Computed values

| Crystal | Space group | System | Theory | Average volume per atom [Å³/atom] | experiment |
|---|---|---|---|---|---|
| AgCuSn | I4/mmm | +2% uniaxial strain along [110] | r2SCAN meta-GGA | 18.5 | - |
| GaN (gallium nitride) | - | - | DFT (PBEsol) | 11.4 | volume = 11.52 Å³/atom (diffraction) |
| tetragonal HfNbO4 | P-4m2, #115 | under uniaxial strain of -2.4% in the [110] direction | SevenNet-l3i5 (machine-learned potential) | 11.2 | - |
| tetragonal ReRh | P4/mmm, No. 123 | +1% uniaxial strain parallel to [110] | vdW-DF-C09 | 14.0 | - |
| rhombohedral GaAlO$_3$ | R32, No. 155 | R32 site ordering, fraction of unlike pairs = 12% | SevenNet-l3i5 (machine-learned potential) | 9.4 | - |
| hexagonal Hf$_5$ZrN$_6$ | P$\bar{6}$m2, No. 187 | under 16 GPa | r2SCAN meta-GGA | 11.0 | - |
| tetragonal TiSi$_2$C$_3$ | I$\bar{4}$m2, No. 119 | under biaxial strain of +2% in the (001) plane | PET-OMat-S (machine-learned potential) | 11.7 | - |
| Cu6FeGeS8 | F-43m | at 5 GPa | PET-OMat-S (machine-learned potential) | 16.9 | - |
| monoclinic PtNiGeSi | Pm, No. 6 | - | DFT (PBE) | 14.6 | - |
| WMoSe4 | P-6m2 | +2% biaxial strain in the (0001) plane | GFN1-xTB (tight binding) | 20.0 | - |
| monoclinic YLuTa$_2$O$_8$ | C2, No. 5 | - | MACE-MPA-0 (machine-learned potential) | 12.3 | - |
| orthorhombic IrPtGe$_2$ | Pmn2$_1$, No. 31 | under biaxial strain of +1.6% in the (001) plane | r2SCAN meta-GGA | 16.2 | - |
| trigonal GaB$_2$N$_2$P | P3m1, No. 156 | - | r2SCAN meta-GGA | 9.8 | - |
| ZrTaC2 | Fd-3m | - | DFT (PBE) | 12.1 | - |
| rhombohedral MgGeAs$_2$ (magnesium germanium arsenide) | R$\bar{3}$m, No. 166 | - | r2SCAN meta-GGA | 19.9 | - |
| zincblende Si$_{0.5}$Ge$_{0.5}$ | F$\bar{4}$3m, No. 216 | - | r2SCAN+rVV10 | 21.3 | - |
| orthorhombic FeNiH$_4$ | Cmmm, No. 65 | - | DFT (PBEsol) | 6.2 | - |
| tetragonal Mo$_3$Fe$_3$Al$_2$C$_2$ | P$\bar{4}$m2, No. 115 | under 2 GPa | MACE-MPA-0 (machine-learned potential) | 12.2 | - |
| orthorhombic CsSrBr$_3$ (cesium strontium bromide) | Pnma, No. 62 | - | LAK | 38.8 | - |
| tetragonal MgLa$_2$O$_4$ | I4/mmm, No. 139 | under biaxial strain of -0.8% in the (001) plane | PET-OMat-S+D3(BJ) (machine-learned potential) | 13.3 | - |
| orthorhombic BaAu$_2$ZrSe$_4$ | Imm2, No. 44 | - | MACE-MPA-0 (machine-learned potential) | 31.7 | - |
| orthorhombic GeWO$_5$ | Amm2, No. 38 | - | PET-OMat-S (machine-learned potential) | 13.0 | - |
| B8 aluminum phosphide | - | under biaxial strain of +1% in the (0001) plane | DFT-LDA | 15.8 | - |
| FeCoPdNi | Pmmm | - | DFT (PBE) | 12.3 | - |